According to PET-OMat-S (machine-learned potential), Al2 V5 (space group C2/m, monoclinic) has a bulk modulus B$_{0}$ of 154 GPa.
According to DFT-PBEsol, a neutral La vacancy in Cs2LaLuS4 (space group P-3m1) (32-atom cell, from the pure elements) has a formation energy of 9.96 eV.
According to DFT-HSE06, tin substituting for phosphorus in P1 S3 Sr1 (space group P2$_{1}$/c, monoclinic) (12.5% Sn doping) has an a of 6.830 Å, a b lattice parameter of 7.716 Å, a lattice parameter c of 11.50 Å, a mean dopant–neighbour distance over the 4 closest atoms of 2.424 Å and a lattice volume change on a per-atom basis of 2.240 %.
According to rSCAN, Co1 F6 K2 (space group Fm-3m, cubic) has a magnetic moment per atom of 0.56 μ_B/atom.
According to PET-OMat-S (machine-learned potential), Cr1 Nb3 (space group Fm-3m, cubic) has a V/N of 16.6 Å³/atom.
According to DFT-PBEsol, a neutral calcium self-interstitial in Ag8 Ca1 Zn4 (space group C2/m, monoclinic) (relative to the pure elements, supercell of 26 atoms) (remark: doubtful: the cell, or its vacuum, may be too small for this result) has a formation energy of 2.06 eV.
At the DFT-r2SCAN level, HfMoWO9 (space group P4mm) (remark: doubtful: two programs disagree under PBEsol) shows a DOS within ~0.4 eV of E$_{F}$ of 0.305 states/eV per atom.
According to HSE06+D3(BJ), a sheet of 2H-VSe$_{2}$ (1-layer) has an E$_{vac}$ − E$_{CBM}$ of 5.39 eV.
At the DFT-PBEsol level, C3 Ti5 V2 (space group R-3m, rhombohedral) shows a DOS within ~0.4 eV of E$_{F}$ of 0.842 states/eV per atom.
According to DFT-r2SCAN, a (11-20) slab of Ag2 Co2 Cu1 (space group R3m, rhombohedral) (8.0 Å thick film) has a DOS within ~0.2 eV of E$_{F}$ of 0.472 states/eV per atom and a largest local magnetic moment (spin contribution) of 2.067 μ_B.
According to r2SCAN+D3(BJ)-ATM, sulfur substituting for boron (site 2 of 4) in β-B$_{3}$Si (1 out of 48) has a substitution energy E$_{sub}$ of 4.45 eV.
According to DFT-r2SCAN, a (11-20) slab of C4 Si2 Ti1 W1 (space group P3m1, trigonal) (4.7 Å thick film) has a DOS within ~0.2 eV of E$_{F}$ of 0.160 states/eV per atom.
At the DFT-HSE06 level, erbium substituting for titanium in Ge1 O4 Ti1 (space group P2/c, monoclinic) (1 out of 4) (remark: doubtful) shows a calculated maximum bandgap in the neighbourhood of the Fermi energy of 2.918 eV.
At the DFT (LDA) level, a (110) slab of Cu1 Mg1 P1 (space group F-43m, cubic) (6.1 Å thick film) (remark: doubtful: it includes the strain energy of another functional's geometry) shows a specific surface energy of 0.95 J/m^2.
According to DFT-PBEsol, Al1 Fe1 Mn1 Nb1 (space group F-43m, cubic) has a DOS within ~0.4 eV of E$_{F}$ of 0.925 states/eV per atom, a near-E$_{F}$ spin polarization of -53.34 % and a largest local magnetic moment (spin contribution) of 0.680 μ_B.
According to DFT-HSE06, a (100) slab of Eu1 Li1 O2 (space group Pnma, orthorhombic) (16.9 Å thick film) (remark: doubtful) has an E$_{vac}$ − E$_{CBM}$ of 3.46 eV.
At the DFT-HSE06 level, a (100) film of Ag1 Ga1 Sc1 (approximately 9 Å in thickness, {11-20}-oriented in the parent hexagonal frame, magnesium in place of the outermost silver) shows a vacuum work function of 4.12 eV.
At the r2SCAN+rVV10+SOC level, a (101) slab of Bi2 Ir1 Sc4 (space group I4/mcm, tetragonal) (12.3 Å thick film) shows a vacuum work function of 3.68 eV.
According to HISS, Ag5 F6 (space group C2/m, monoclinic) has a calculated electronic band gap of 0.00 eV.
According to r2SCAN+SOC, a (101) slab of Ge3 Ti4 W1 (space group I4/mcm, tetragonal) (4.5 Å thick film) has a DOS within ~0.2 eV of E$_{F}$ of 0.882 states/eV per atom.
According to HISS, a (100) slab of Al3 Ga2 Sb5 (space group I-4m2, tetragonal) (4.3 Å thick film) has an E$_{vac}$ − E$_{CBM}$ of 3.60 eV.
According to HISS, a neutral Al-on-Ta antisite in TaIrCoAl (space group P4mm) (32-atom cell) has a DOS within ~0.4 eV of E$_{F}$ of 0.399 states/eV per atom.
At the DFT-r2SCAN level, LaPtGeN (space group P4/nmm) shows a V/N of 17.6 Å³/atom.
At the PET-MAD-S 1.6 (machine-learned potential) level, Ag1 F1 (space group P6$_{3}$/mmc, hexagonal) shows a V/N of 14.3 Å³/atom. In the lab, Ag1 F1 (Fm-3m) shows a volume of 14.89 Å³/atom (diffraction).
According to DFT-r2SCAN, a (010) film of Ag1 La2 Si1 (~9 Å thick, indexed on the ordered crystal's axes) has a DOS within ~0.2 eV of E$_{F}$ of 0.866 states/eV per atom.
At the DFT-PBEsol level, palladium substituting for platinum in Ir2 La6 Ni1 Pt1 (space group R3, rhombohedral) (1 out of 4) shows a DOS within ~0.4 eV of E$_{F}$ of 0.756 states/eV per atom.
At the rev-vdW-DF2 level, a neutral arsenic vacancy defect (site 3 of 7) in Al2 As7 Ga4 In1 (space group R3m, rhombohedral) (42-site supercell) (remark: doubtful) shows a net spin magnetisation per cell of 0.375 μ_B and a largest local magnetic moment (spin contribution) of 0.022 μ_B.
At the HSEsol level, a (001) slab of Ca3 Ga1 In1 (space group Cmcm, orthorhombic) (10.5 Å thick film) shows a calculated electronic band gap of 0.00 eV.
According to DFT-PBEsol, a (010) slab of As1 Hg1 Sb1 Sn3 (space group P2$_{1}$/m, monoclinic) (6.1 Å thick film) has a specific surface energy of 0.45 J/m^2.
According to DFT (LDA), a (11-20) slab of Ag1 Au1 Ba1 Mg1 (space group R3m, rhombohedral) (7.1 Å thick film) (remark: doubtful) has a DOS within ~0.2 eV of E$_{F}$ of 0.476 states/eV per atom.
At the rev-vdW-DF2 level, a neutral tungsten vacancy defect (10-fold site) in B3 W2 (space group Imm2, orthorhombic) (25-site supercell) shows a DOS within ~0.4 eV of E$_{F}$ of 0.243 states/eV per atom.
At the revTPSS level, W2B2C (space group Imm2) (remark: doubtful: it includes the strain energy of another functional's geometry) shows an energy relative to the composition-weighted average of W$_{2}$B$_{3}$ and W$_{2}$C$_{3}$ in their Imm2 forms of 222.9 meV/atom.